Computed values

WC run on trigonal SrBaPbF6 [P3m1, No. 156] (remark: doubtful: it includes the strain energy of another functional's geometry) finished: ΔHf = -3.37 eV/atom
DFT-LDA run on tetragonal Hf2Au [I4/mmm, No. 139] finished: DOS near EF (about ±0.2 eV) = 0.379 states/eV per atom, average vF = 4.789 10⁵ m/s
GGA-PBEsol run on orthorhombic MgZn2O3 [Imm2, No. 44], (100) biaxial strain ε = +1% (a {110} plane of the underlying cubic structure) finished: calculated maximum gap around the Fermi energy = 1.310 eV, calculated HOMO-LUMO gap = 1.310 eV; vs experimental value: MgZn2O3 (alloy, P63mc): band gap = 3.99 eV (film, optical transmission)
r²SCAN run on trigonal Ta4CN [P-3m1, No. 164], zirconium atom occupying a tantalum lattice site (next to 3 C), 1/16 substitution (remark: doubtful: it includes the strain energy of another functional's geometry) finished: substitutional energy = -0.10 eV
r²SCAN+D3(BJ) run on trigonal WSSe [P3m1, No. 156], two-dimensional crystal, 4-layer finished: mean nearest-neighbour distance = 2.450 Å, distance between the outermost atomic planes = 22.30 Å, mean spacing of neighbouring layers = 6.337 Å
DFT-LDA run on Cu [Fm-3m], (001) surface, 16.3 Å film finished: vacuum work function = 4.92 eV; vs experimental value: work function = 4.59 eV (fcc, single crystal, (001) face)
rev-vdW-DF2 run on monoclinic HfZrSn2S8 [Pm, No. 6] finished: mh* (harmonic average over directions) = 0.616 m_e
GGA-PBEsol run on monoclinic CoNiB2 [C2/m, No. 12], (100) slab, thickness t = 10.8 Å finished: vacuum work function = 5.18 eV
r²SCAN run on tetragonal RhCuAl2 [P4/mmm, No. 123] finished: DOS near EF (about ±0.4 eV) = 0.301 states/eV per atom
RPBE run on In2S2Se [Cc], Br substituting for S (site 2 of 2), 25% Br (remark: doubtful) finished: DOS near EF (about ±0.4 eV) = 0.314 states/eV per atom
r²SCAN+rVV10 run on rhombohedral GeCr2SiTe6 [R3, No. 146], two-dimensional crystal, 4-layer finished: highest spin moment of any atom = 3.138 Bohr magnetons
revPBE run on CuIn2PS2 [I-4m2], (100) surface, 8.0 Å film finished: IP = 4.75 eV